First-principles data

Within DFT-PBE, the (11-20) surface of PbSnSe2 in R-3m (13.0 Å film) is found to have a surface energy σ of 0.23 J/m².

C54 TiSi$_2$ was studied in PET-MAD-S 1.6 (machine-learned potential), where its cell volume per atom equals 13.9 A^3/atom. In the lab, TiSi2 (Fddd) shows a volume of 14.14 Å³/atom (diffraction).

A neutral Cu vacancy in Be4CuZn in F-43m (48-atom cell) was studied in DFT-PBE, where its average outward breathing displacement of the defect's nearest neighbours equals -0.014 Å and its largest displacement of a host atom equals 0.077 Å.

The (11-20) surface of MgZnSSe in P3m1 (4.0 Å film) was studied in PET-MAD-S 1.6 (machine-learned potential), where its surface energy σ equals 0.38 J/m².

The (11$\bar{2}$0) face of Mg$_2$AsCl in R3m (d$_{slab}$ = 8.7 Å) was studied in PBE+D3, where its calculated band gap equals 0.91 eV.

Within RPBE, the (11-20) surface of Cd2NF in R-3m (3.5 Å film) is found to have a workfunction of 3.95 eV.

The (11$\bar{2}$0) face of hcp Rh (d$_{slab}$ = 8.2 Å) was studied in DFT (LDA), where its mean density of states in a window of roughly ±0.2 eV centred on E$_F$ equals 1.650 states/eV per atom.

Within rev-vdW-DF2, the (010) face of Nb$_2$AsP in Imm2 (d$_{slab}$ = 3.4 Å) is found to have a VBM depth below vacuum of 5.08 eV.

P_S (site 2 of 3) in ZrGeS3Se in #156 (x_P = 16.7%) was studied in MS2, where its mean density of states in a window of roughly ±0.4 eV centred on E$_F$ equals 0.242 states/eV per atom.

PbSn$_2$SSe$_2$ in P$\bar{3}$m1 was studied in DFT-PBEsol, where its softest optical mode frequency at q = 0 (negative if unstable) equals 39.77 1/cm.

Within DFT-PBE, spinel TiS$_2$ is found to have an a-axis length of 9.817 Å, a crystal density of 3.145 g/cm³, a mean nearest-neighbor separation of 2.433 Å and a shortest interatomic distance of 2.433 Å. As measured, TiS2 (P-3m1) has a density of 3.28 g/cm³.

Within DFT-PBEsol, a neutral vacancy on the aluminum sublattice (V$_{Al}$) (site 1 of 2) in ScInAl$_2$O$_6$ in R3 (supercell of 40 atoms) is found to have an average outward breathing displacement of the defect's nearest neighbours of 0.219 Å and a largest displacement of a host atom of 0.259 Å.

Within HSE06@PBE, WMoS3Se in Cm is found to have a calculated minimum vertical band gap of 2.054 eV.

Within DFT-PBE, a neutral vacancy on the nitrogen sublattice (V$_{N}$) (next to 1 Ga and 3 In) in In$_3$Ga$_2$Al$_3$N$_8$ in P3m1 (supercell of 48 atoms) is found to have an average outward breathing displacement of the defect's nearest neighbours of -0.035 Å and a largest displacement of a host atom of 0.323 Å.

The (10$\bar{1}$1) face of Cu$_4$Al in R$\bar{3}$m (d$_{slab}$ = 4.5 Å) was studied in DFT-PBEsol, where its surface energy σ equals 1.50 J/m².

In4AsP3 in P-43m was studied in PBE+D3(BJ), where its cell volume per atom equals 26.5 A^3/atom.

The (100) face of Pb$_2$Si$_3$C$_5$ in C2 (d$_{slab}$ = 11.2 Å) was studied in HSE06@PBE, where its conduction band minimum below the vacuum level equals 2.96 eV.

Within MACE-MPA-0 (machine-learned potential), Hf$_2$TiN$_3$ in Immm is found to have a cell volume per atom of 11.1 A^3/atom.

A 2D form of ScBiSb$_2$Te$_6$ in Cm (1L nanosheet) was studied in rVV10 (remark: doubtful), where its electron effective mass equals 0.16 m0.

A neutral vacancy on the phosphorus sublattice (V$_{P}$) in InGaP$_2$ in R$\bar{3}$m (supercell of 28 atoms) was studied in r2SCAN+D3(BJ), where its mean density of states in a window of roughly ±0.4 eV centred on E$_F$ equals 0.279 states/eV per atom.

Within DFT-PBEsol, Hf2TiSi3O12 in P2 is found to have a heat of formation of -3.07 eV/atom.

Within PET-MAD-S 1.6 (machine-learned potential), the (11$\bar{2}$0) face of Ga$_5$PAs$_4$ in R3m (d$_{slab}$ = 8.1 Å) is found to have a surface energy σ of 0.70 J/m².

Within PBE+D3(BJ), a sheet of MgCdCl4 in C2/m (2 layers) is found to have a mean nearest-neighbor separation of 2.540 Å, a thickness between the outermost atoms of 8.776 Å and an average spacing between neighboring layers of 5.896 Å.

SnSb$_2$Se$_2$Te$_2$ in R3m was studied in DFT (LDA), where its softest optical mode frequency at q = 0 (negative if unstable) equals 40.12 1/cm.